Calculated properties

compound; symmetry; system; functional; result; measured
orthorhombic ordered In0.75Ga0.25N; Pmn21; -; r²SCAN; bulk elastic modulus 152 GPa; -
Mg3SeS2; Cmcm; -; r2SCAN+rVV10; "shear elastic modulus 46 GPa; Young's modulus E 114 GPa"; -
tetragonal CdCa3O4; I4/mmm; -; HSE06 with spin-orbit coupling where it matters, over all directions; effective mass of electrons 0.36 m_e; -
orthorhombic RhAs; Pnma; (011) face; r2SCAN+rVV10; work function Φ 4.94 eV; -
Ac2AsSe; P4/mmm; -; r²SCAN; "shear elastic modulus 38 GPa; Young's modulus E 95 GPa"; -
orthorhombic Bi2Se3; -; -; r2SCAN+D4; mean atomic volume 28.8 A^3/atom; volume = 28.11 Å³/atom (diffraction)
monoclinic Ga3In8Pd2Ni26MgN8; Pm; -; r²SCAN; formation energy per atom -0.15 eV atom⁻¹; -
hexagonal CoY2P; P63/mmc; -; r²SCAN; "volumetric mass density 4.95 g/cm^3; crystal binding energy relative to isolated atoms 4.92 eV atom⁻¹; density of states at the Fermi level 0.619 per eV per atom"; -
tetragonal AgPN2; I-42d; (100) face; r²SCAN; surface energy per unit area 1.64 J/m²; -
tetragonal Ga2MgCa; I-42d; -; r2SCAN+rVV10; "volumetric mass density 3.25 g/cm^3; crystal binding energy relative to isolated atoms 2.56 eV atom⁻¹; density of states at the Fermi level 0.427 per eV per atom"; -
tetragonal Nb2TaO6; P-421m; (001) face; r²SCAN; surface energy per unit area 1.25 J/m²; -
YCuSeS; Pnma; -; r²SCAN; calculated smallest valence-to-conduction band separation at the same k-point 1.75 eV; -
CsPd2P4; I4/mmm; (101) surface; r²SCAN; surface energy per unit area 0.34 J/m²; -
monoclinic SnCdAg2Se4; Pm; -; r2SCAN+rVV10; "volumetric mass density 5.72 g/cm^3; energy relative to competing phases 65 meV/atom; crystal binding energy relative to isolated atoms 3.07 eV atom⁻¹; density of states at the Fermi level 0.05 per eV per atom"; SnCdAg2Se4 (orthorhombic, Cmc21): density = 5.821 g/cm³ (calculated from X-ray lattice parameters)
rhombohedral TaTiBaKO6; R3m; -; r²SCAN; "volumetric mass density 6.47 g/cm^3; crystal binding energy relative to isolated atoms 6.41 eV atom⁻¹"; -
orthorhombic Zn6Sr5NaO12; Pmn21; (011) face; r²SCAN; surface energy per unit area 0.87 J/m²; -